DFT results

Compound; Space group; Theory; Remark; Result; lab value
KRbS4Sb2; C2, #5; r2SCAN+rVV10; -; "antimony 5p occupation number per atom 2.5; sulfur 3p occupation number per atom 4.8; occupied S 3p band centre relative to the VBM -2.11 eV"; -
BaGaPd2Sn; P4/nmm, #129; r²SCAN; -; "Im ε_inter at ħω = 0.5 eV 68; Im ε_inter at ħω = 0.75 eV 45; Im ε_inter at ħω = 1 eV 40; Im ε_inter at ħω = 1.25 eV 30; Im ε_inter at ħω = 1.5 eV 24; Im ε_inter at ħω = 2 eV 13"; -
Al4H11Th8; P-42m, #111; r²SCAN; -; "thorium 6d occupation number per atom 2.7; centroid of the occupied Th 6d PDOS (E_F = 0) -2.80 eV; thorium 5f occupation number per atom 0.5; centroid of the occupied Th 5f PDOS (E_F = 0) -2.01 eV; aluminum 3p occupation number per atom 2.1; centroid of the occupied Al 3p PDOS (E_F = 0) -1.62 eV"; -
B2Pd7Sr3; R-3m, #166; r²SCAN; -; "shear modulus μ 42.7 GPa; Young's modulus 112 GPa; Poisson ratio 0.31; density ρ 8.09 g/cm3; bulk modulus 98.9 GPa; universal anisotropy 0.56"; -
AlSiZr4; P4/mcc, #124; r²SCAN; -; resistivity × MFP, worst axis 18.0 ×10⁻¹⁶ Ω m²; -
Ga2MgRu; P21/c, #14; r²SCAN; -; "V_zz(Mg) -1.55 ×10²¹ V/m²; η_Q(Mg) 0.73; size of the Mg NMR quadrupolar coupling C_Q 7.46 MHz; highest-frequency Mg NQR line 2.06 MHz; V_zz(Ru) -5.29 ×10²¹ V/m²; η_Q(Ru) 0.08"; -
C8H7NO4; P21/c; r2SCAN+rVV10; -; "nearest-neighbour bond length d(C–H) 1.08 Å; nearest-neighbour bond length d(C–O) 1.22 Å; nearest-neighbour bond length d(O–N) 1.23 Å; distance between nearest carbon atoms 1.39 Å"; -
BaAu2GeTe2S2; C2; r2SCAN+rVV10; -; "energy above the ground-state hull 119 meV per atom; cohesion energy 3.82 eV per atom; density ρ 6.58 g/cm3; energy of formation including the spin-orbit interaction -0.668 eV per atom"; -
C4ScTa2Ti; P2/m, #10; r²SCAN; metallic, and in good metals electrons carry most of the heat; "bulk-to-shear modulus ratio 1.28; longitudinal wave velocity 7.67 km/s; v_t 4.74 km/s; average sound velocity 5.23 km/s; T_Debye 697 K; minimum lattice thermal conductivity 1.9 W m⁻¹ K⁻¹"; -
Ru; -; r²SCAN; -; "ħω_p 8.99 eV; root-mean-square Fermi velocity 7.29 ×10⁵ m/s; resistivity–mean free path product (ρλ) 4.59 ×10⁻¹⁶ Ω m²; lowest plasma frequency ω_p 8.60 eV; largest principal plasma frequency 9.72 eV; resistivity–mean free path product along the best axis 3.83 ×10⁻¹⁶ Ω m²"; Ru (P63/mmc): product of resistivity and mean free path = 5.06 10⁻¹⁶ Ω m² (film, by Fuchs' model, Fuchs-Sondheimer fit of resistivity against thickness)
ilmenite-type CaO3Sn; -; r²SCAN; -; "average net Bader charge per Ca atom 1.60 e; average net Bader charge per Sn atom 2.52 e; average net Bader charge per O atom -1.37 e"; -
MnO6Sc2Sn; R3, #146; r2SCAN+U; -; "Néel transition temperature 1.9 K; magnetic ordering temperature in the mean-field approximation 4.5 K; Weiss constant θ -12 K; magnon bandwidth 0.86 meV; spin-wave velocity along the fastest direction 0.51 km/s; lowest magnon velocity 0.08 km/s"; -
C12H10Cl3N2Sb; P-1, #2; r2SCAN+rVV10; -; "nitrogen 2p occupation number per atom 3.5; occupied N 2p band centre relative to the VBM -5.09 eV; hydrogen 1s occupation number per atom 0.7; occupied H 1s band centre relative to the VBM -6.14 eV; carbon 2p occupation number per atom 2.7; occupied C 2p band centre relative to the VBM -5.17 eV"; -
Cl5KMnZn; C2/c, #15; r2SCAN+U+rVV10; -; "mean Bader atomic volume of potassium 21.2 Å³; mean Bader atomic volume of zinc 12.5 Å³; mean Bader atomic volume of manganese 11.5 Å³; mean Bader atomic volume of chlorine 31.5 Å³"; -
CuAl2-type FeSn2; -; r²SCAN; -; "Im ε_inter at ħω = 0.5 eV 42; Im ε_inter at ħω = 0.75 eV 54; Im ε_inter at ħω = 1 eV 43; Im ε_inter at ħω = 1.25 eV 42; Im ε_inter at ħω = 1.5 eV 39; Im ε_inter at ħω = 2 eV 45"; -
IrNiSrZn; R3m, #160; r²SCAN; -; atomic volume 20.2 Å³/atom; -